DFT results

Compound  Symmetry  Case  Method  Computed band gap [eV]  observed
dicobalt nitride  Pnnm, no. 58  biaxially strained by +1.6% in the (001) plane  mBEEF  0.00  -
TiMoGe  Pmm2, no. 25  constrained to the TiNbGe lattice  HISS  0.00  -
Ga3AlN4  P-43m  +0.8% uniaxial strain along [001]  DFT-HSE06  3.60  Ga3AlN4 (alloy, P63mc): band gap 3.95 eV (film, 106 nm, 300 K, spectroscopic ellipsometry)
Tl₂SnZn₂Te₄  C2/m, no. 12  -  DFT-HSE06  0.86  -
TiTa₂W  C2, no. 5  -  DFT-PBEsol  0.00  -
TiPtSi  F-43m  at 6 GPa  TPSS  0.98  -
yttrium sulfofluoride  P6₃mc, no. 186  -  DFT-HSE06  4.27  -
NiPt2Zn  P4/mmm  on the lattice of NiCu2Zn  DFT (LDA)  0.00  -
InSb₃SSe₅  Cm, no. 8  -  HSE06+D3(BJ)  0.93  -
Ag₂ZnPbTe₄  I4̄2m, no. 121  -  MS-PBEl  0.00  -
CsNa₂Bi  Pmmn, no. 59  uniaxial strain ε = -1% along [010]  DFT-HSE06  0.37  -
Ga₄As₂BiP  I4̄, no. 82  biaxially strained by -0.8% in the (110) plane  DFT (LDA)  0.00  -
InAlS₂  Pnma, no. 62  constrained to the InAlSe₂ lattice  HSE12  1.97  -
SrZnAsI  R3̄m, no. 166  -  mTASK  1.25  -
CdGeAsP  I2₁2₁2₁, no. 24  -  DFT (LDA)  0.26  -
Ba₂HfPtO₆  Fm3̄m, no. 225  -  WC  1.69  -